| compound | space group | method | remark | atomic volume [A^3/atom] | experiment |
|---|---|---|---|---|---|
| MnGeAs2 | I-42d, no. 122 | r2SCAN | - | 23.4 | - |
| B2 AlCo | Pm-3m, no. 221 | B3LYP | - | 11.8 | - |
| Ni3Ce7 | P6_3mc, no. 186 | vdW-DF-cx | it relaxed far from the starting structure | 22.2 | - |
| Th2S3 | Pnma, no. 62 | HSE06 | - | 23.1 | volume = 23.61 Å³/atom (diffraction) |
| FeB-type MnB | - | rVV10 | - | 8.4 | volume = 8.58 Å³/atom (diffraction) |
| KSi2P3 | C2/c, no. 15 | vdW-DF2 | - | 24.0 | volume = 22.44 Å³/atom (296 K, diffraction) |
| Au2Zr | I4/mmm, no. 139 | LDA | - | 17.8 | - |
| Rh2GdSi2 | I4/mmm, no. 139 | optB86b-vdW | - | 16.4 | - |
| CsCl-type AuTm | - | revTPSS | - | 21.5 | volume = 21.73 Å³/atom (diffraction) |
| 2H-MoSe2 | - | r2SCAN | - | 21.7 | - |
| ReCl3 | R-3m, no. 166 | r2SCAN | - | 27.6 | volume = 26.13 Å³/atom (diffraction) |
| α-BiB3O6 | C2 | revPBE+D3 | - | 11.2 | volume = 11.13 Å³/atom (diffraction) |